{"compound": "Rb₃TaS₄", "space_group": "I4̄3m", "method": "PBE", "computed E_gap [eV]": 2.6}
{"compound": "RhTeCl", "space_group": "P3̄m1", "method": "HSE06", "computed E_gap [eV]": 1.4, "experiment": "RhTeCl (Cm): band gap = 0.7 eV (295 K, transmission EELS onset)"}
{"compound": "Tb₂O₃", "space_group": "C2/m", "method": "HSE06", "remark": "4f levels left out", "computed E_gap [eV]": 5.6, "experiment": "Tb2O3 (Ia-3): band gap = 3.8 eV"}
{"compound": "Sm₂Ti₂O₅S₂", "space_group": "I4/mmm", "method": "r²SCAN", "remark": "4f levels left out", "computed E_gap [eV]": 1.2, "experiment": "band gap = 2.1 eV"}
{"compound": "CsSbS₂", "space_group": "C2/c", "method": "DD-r²SCANH with spin-orbit coupling", "computed E_gap [eV]": 3.3}
{"compound": "Ca2FePt7P3", "space_group": "I-4m2", "method": "r²SCAN", "computed E_gap [eV]": 0.0}
{"compound": "tetragonal BaTiO₃", "space_group": "P4mm", "method": "HSE06", "computed E_gap [eV]": 3.3, "experiment": "band gap = 3.4 eV (bulk)"}
{"compound": "RbY(SeO₃)Cl₂", "space_group": "P1̄", "method": "HSE06", "computed E_gap [eV]": 5.9}